With r2SCAN+rVV10, we obtain for Bi4O7 in Pna21, no. 33 a density of 9.43 g/cm³, an energy above competing phases of 8 meV/atom and a cohesive energy of 3.99 eV/atom. With r²SCAN, we obtain for Li3CaCu2 in Cmmm, no. 65 a formation energy of 0.04 eV/atom. With r²SCAN, we obtain for Ac2Hg3Ga5 in P-4m2, no. 115 a volume of 23.2 Å³/atom. Calculations on YCCl in C2/m, no. 12 with r2SCAN+rVV10 yield a root-mean-square Fermi velocity of 7.04 10⁵ m/s, a highest plasma frequency of any direction of 5.49 eV and a mean plasma frequency within the layers of 4.80 eV. With Boltzmann equation in PET-OMat, on a structure that the potential relaxed and DFT didn't, we obtain for BaNd2UO7 in Cmcm, no. 63 (temperature: 300) a mean lattice thermal conductivity at 300 K by the Boltzmann equation in a learned potential of 2.66 W/(m K), a lattice thermal conductivity in its best direction at 300 K by the Boltzmann equation in a learned potential of 2.76 W/(m K), a lattice thermal conductivity in its worst direction at 300 K by the Boltzmann equation in a learned potential of 2.54 W/(m K), a ratio of the best direction's lattice thermal conductivity to the worst's at 300 K by the Boltzmann equation in a learned potential of 1.09, a mean lattice thermal conductivity with one isotope of each element at 300 K by the Boltzmann equation in a learned potential of 2.66 W/(m K) and a mean width of the phonons, as a share of their frequency, at 300 K by the Boltzmann equation in a learned potential of 3.7 %. With r²SCAN, we obtain for Cs2S2O7 in C2 a volume of 21.1 Å³/atom. With r²SCAN, we obtain for NaAuF2 in R-3m, no. 166 a formation energy of -1.89 eV/atom. Calculations on thorium nitride chloride in P4/nmm, no. 129 with r²SCAN yield a formation energy of -2.44 eV/atom. Calculations on Mn7NiSi12P in Cc, no. 9 with r²SCAN yield a density of 5.44 g/cm³ and a cohesive energy of 4.37 eV/atom. Calculations on sodium zinc trihydroxide in P42bc, no. 106 with r2SCAN, static, by perturbation theory yield a static d for like polarisations in the best direction of 2.38 pm/V and a powder's static d of 0.98 pm/V. Calculations on Ba2AgS2Br2 in I4/mmm with PBEsol yield a product of λ and the phonons' mean square energy of 121 meV² and a logarithmic mean energy of the phonons that couple of 12.2 meV. Calculations on ZrNiAl in P-62m, no. 189 with r²SCAN yield a magnetic moment of 0.00 μB/atom. Calculations on AuHS in C2/m with r2SCAN+D4 (remark: without LO-TO splitting) yield a highest zone-center phonon of 2588 cm-1. Calculations on L12 ZrRh3 with r²SCAN yield a spin polarisation of the current, negative for the minority spin of 0.0 %, a lowest plasma frequency of any direction of 6.07 eV, a highest plasma frequency of any direction of 6.07 eV, a resistivity times mean free path of 7.4 10⁻¹⁶ Ω m², a resistivity times mean free path, along the best axis of 7.4 10⁻¹⁶ Ω m² and a resistivity times mean free path, along the worst axis of 7.4 10⁻¹⁶ Ω m². With r²SCAN, we obtain for ZrNBr in Pmmn an electronic permittivity of 5.18. With r²SCAN, we obtain for ordered RbGa0.5Al0.5F3 in Fm-3m, no. 225 an electronic permittivity of 2.40, a lowest optical vibration at Γ of 40 cm⁻¹, a highest vibration at Γ, with the longitudinal shift of 633 cm⁻¹ and a mean frequency of the polar vibrations of 94 cm⁻¹. Calculations on Ba7PbCl16 in Fm-3m, no. 225 with r2SCAN+rVV10 yield a magnetic moment of 0.00 μB/atom. With strained cells' stresses (r2SCAN), we obtain for CuBe2BS4 in Pc (temperature: 300, bands: hse06, carriers: holes, doping: 19) a longitudinal modulus, as AMSET was given it of 198 GPa. With r²SCAN, we obtain for A-site-ordered BaSmMn2O6 in P4/mmm, no. 123 a formation energy of -2.79 eV/atom. With PBEsol, we obtain for Sc4Pd3Pt in Im-3m, no. 229 (wavelength: 633, thickness: 10) a least plasma energy over polarisations of 6.27 eV, a ratio of the second-greatest to the greatest of the three principal plasma energies of 1, a reflectance at 633 nm of 57 %, a plasmonic quality −ε1/ε2 at 633 nm of 0.84, a lightness L* of 69 and a redness a* of 9. Calculations on scandium(III) chromate in Ia-3d, no. 230 with r²SCAN yield a magnetic moment of 0.00 μB/atom. With r²SCAN, we obtain for HoTl2In4 in Cmmm, no. 65 a formation energy of -0.27 eV/atom. Calculations on ZrPtAl in Pnma, no. 62 with r²SCAN yield a share of sunlight that a flat surface absorbs of 43 %, a plasmonic quality −ε1/ε2 at 633 nm of 0.02, a reflectance at 633 nm of 52 % and a transmittance of daylight through a film 10 nm thick of 29 %. Calculations on antiperovskite La3InN in Pm-3m, no. 221 with r²SCAN yield a density of 6.68 g/cm³, an energy above competing phases of -74 meV/atom, a cohesive energy of 4.83 eV/atom and a states at Fermi level of 0.43 per eV per atom. Experiment gives it a density of 6.821 g/cm³ (cubic, calculated from X-ray lattice parameter). With HSE06, we obtain for Cs2LiLuBr6 in Fm-3m, no. 225 a theoretical least direct gap of 5.63 eV. With optB86b-vdW, we obtain for Li2TiN2 in P-3m1, no. 164 a formation energy of -1.21 eV/atom. With phonons alone in PBEsol, at 300 K, we obtain for titanium tin carbide in R3m, no. 160 a mean free path of electrons at 300 K of 12.2 nm. Calculations on RbScCl2F2 in P4/mmm, no. 123 with r²SCAN (remark: without LO-TO splitting) yield a highest zone-center phonon of 427 cm-1. Calculations on Li3Zn in R-3m, no. 166 with r2SCAN, from the optical spectrum yield a plasma energy of the free electrons of 5.80 eV. Calculations on Nb2Ni3S8 in Pbam with r²SCAN yield a volume of 18.9 Å³/atom. With LDA, we obtain for Zn2VN3 in Cmc21, no. 36 a theoretical band gap of 1.15 eV. In experiments on Zn2VN3 (alloy, P63mc), the band gap is 2.15 eV (film, optical transmittance edge). Calculations on Li4Ge5O12 in I212121 with r²SCAN yield a density of 4.78 g/cm³ and a cohesive energy of 4.83 eV/atom.